{"compound": "V2S5 (divanadium pentasulfide)", "space_group": "P2_1/m", "system": "(001)-plane biaxial strain: +0.5%", "method": "r²SCAN+rVV10", "volume per atom [Å³/atom]": 20}
{"compound": "ordered Mg0.875Cd0.125O", "space_group": "Pmmm", "method": "PET-MAD-S 1.6 (machine-learned potential)", "volume per atom [Å³/atom]": 10}
{"compound": "ordered Mg0.5Hg0.5S", "space_group": "I-42d", "method": "r2SCAN", "formation energy [eV atom⁻¹]": -0.9}
{"compound": "ZrNbCSi", "space_group": "P-3m1", "method": "LDA", "DOS near E_F (about ±0.2 eV) [states/eV per atom]": 0.385}
{"compound": "SnCd3SSe3", "space_group": "R3m", "system": "at 1 GPa", "method": "rev-vdW-DF2", "DOS near E_F (about ±0.2 eV) [states/eV per atom]": 0.123}
{"compound": "TiIr5P", "space_group": "P4/mmm", "method": "PBEsol", "formation energy [eV atom⁻¹]": -0.6}
{"compound": "antiperovskite Mn4N", "space_group": "Pm-3m", "system": "at 12 GPa", "method": "r2SCAN", "net magnetic moment μ [μ_B/atom]": 2.5, "expt.": "Mn4N (Pm-3m) at ambient pressure: saturation moment per atom 0.192 μB (0 K)"}
{"compound": "Ta3W4Ru", "space_group": "Pmm2", "method": "PBEsol", "electrical resistivity at 300 K [micro-ohm cm]": 50}
{"compound": "LiF2H", "space_group": "P6_3/mmc", "method": "QSGW", "computed bandgap [eV]": 14.8}
{"compound": "Al3N2As", "space_group": "I-4m2", "method": "PET-OMAD-S (machine-learned potential)", "volume per atom [Å³/atom]": 14}
{"compound": "chalcopyrite cadmium tin diphosphide", "system": "[110]–[001] shear strain: +4.5%", "method": "MACE-MPA-0 (machine-learned potential)", "energy relative to the unstrained structure [meV atom⁻¹]": 4.552, "σ_shear [GPa]": 1.236}
{"compound": "RhNiP", "space_group": "F-43m", "system": "constrained to the CuNiP lattice", "method": "r2SCAN", "DOS near E_F (about ±0.2 eV) [states/eV per atom]": 0.489, "⟨v_F⟩ [10⁵ m/s]": 4.774, "largest local magnetic moment (spin contribution) [μ_B]": 0.000}
{"compound": "PdPtSn2S8", "space_group": "P-1", "method": "rVV10", "remark": "doubtful: it relaxed to a cell whose proportions differ from the given one's by over 8%", "volume per atom [Å³/atom]": 21}
{"compound": "χ-WCo3", "system": "(10-10)-plane biaxial strain: -1.5%", "method": "PBEsol", "volume per atom [Å³/atom]": 11, "expt.": "unstrained WCo3 (P63/mmc): volume 11.69 Å³/atom (diffraction)"}
{"compound": "PN2Cl5", "space_group": "P1", "method": "rVV10", "lowest zone-center optical phonon frequency (negative if imaginary) [cm-1]": -50.14}
{"compound": "CaPtN", "space_group": "P4_2/mmc", "method": "optB86b-vdW", "volume per atom [Å³/atom]": 17}
{"compound": "NiAs-type niobium(II) sulfide", "space_group": "P6_3/mmc", "system": "+2% [1-100] uniaxial strain", "method": "optB88-vdW", "lowest zone-center optical phonon frequency (negative if imaginary) [cm-1]": 138.6}
{"compound": "Sr3TiSn2O9", "space_group": "P-3m1", "method": "r2SCAN", "relative permittivity ε_r (electronic contribution, averaged over directions)": 4.280, "directionally averaged long-wavelength refractive index": 2.069, "birefringence Δn (n_e − n_o)": -0.011}
{"compound": "LaInCu2O4", "space_group": "P2/m", "method": "TM", "remark": "doubtful: it includes the strain energy of another functional's geometry", "LaCuO2–InCuO2 mixing energy (R-3m endmembers as reference) [meV atom⁻¹]": 66.26}
{"compound": "Ag2SbAlTe4", "space_group": "I-4", "method": "PBEsol", "conduction-band effective mass [mₑ]": 0.52}
{"compound": "Hf2RhCu3", "space_group": "P4mm", "method": "MACE-MPA-0 (machine-learned potential)", "remark": "without LO-TO splitting", "highest phonon wavenumber at q = 0 (without LO–TO splitting) [cm-1]": 181}
{"compound": "HfRe", "space_group": "Pm-3m", "method": "vdW-DF3-opt2", "volume per atom [Å³/atom]": 17}
{"compound": "CaZnGa2Al", "space_group": "I-4m2", "system": "-1.5% biaxial strain in the (001) plane", "method": "PBEsol", "computed bandgap [eV]": 0.0}
{"compound": "MoCrB2", "space_group": "Amm2", "method": "HSE06", "volume per atom [Å³/atom]": 9}
{"compound": "Na2Li3InO4", "space_group": "C2", "method": "r²SCAN+D3(BJ)-ATM", "remark": "doubtful: it includes the strain energy of another functional's geometry", "formation energy [eV atom⁻¹]": -1.7}
{"compound": "MgHf2Ir", "space_group": "Fm-3m", "method": "PET-OMAD-S (machine-learned potential)", "bulk modulus [GPa]": 145}
{"compound": "WMoRhAl9", "space_group": "P312", "method": "r2SCAN", "phonon resistivity ρ_ph perpendicular to c at T = 300 K [micro-ohm cm]": 40.03, "phonon-limited resistivity along the c axis at 300 K [micro-ohm cm]": 57.65, "electron-phonon coupling strength λ": 0.299, "mean free path of electrons at 300 K [nm]": 8.222}
{"compound": "D019 Ti3Ga", "space_group": "P6_3/mmc", "method": "HSE12s", "computed bandgap [eV]": 0.0}
{"compound": "HfZrV10", "space_group": "C2/m", "system": "+1.6% biaxial strain in the (001) plane", "method": "HSE06", "computed bandgap [eV]": 0.0}
{"compound": "CaPdAuP2", "space_group": "I-4m2", "method": "PET-OMat-S (machine-learned potential)", "remark": "without LO-TO splitting", "highest phonon wavenumber at q = 0 (without LO–TO splitting) [cm-1]": 430}
{"compound": "TiTaWCu", "space_group": "F-43m", "method": "r2SCAN", "DOS near E_F (about ±0.2 eV) [states/eV per atom]": 0.873, "⟨v_F⟩ [10⁵ m/s]": 3.367, "direction-averaged ω_p [eV]": 4.626, "directionally averaged resistivity–mean free path product [10⁻¹⁶ Ω m²]": 8.928}
{"compound": "ordered AlAs0.5Sb0.5", "space_group": "P3m1", "system": "(0001)-plane biaxial strain: +1%", "method": "TM", "volume per atom [Å³/atom]": 26}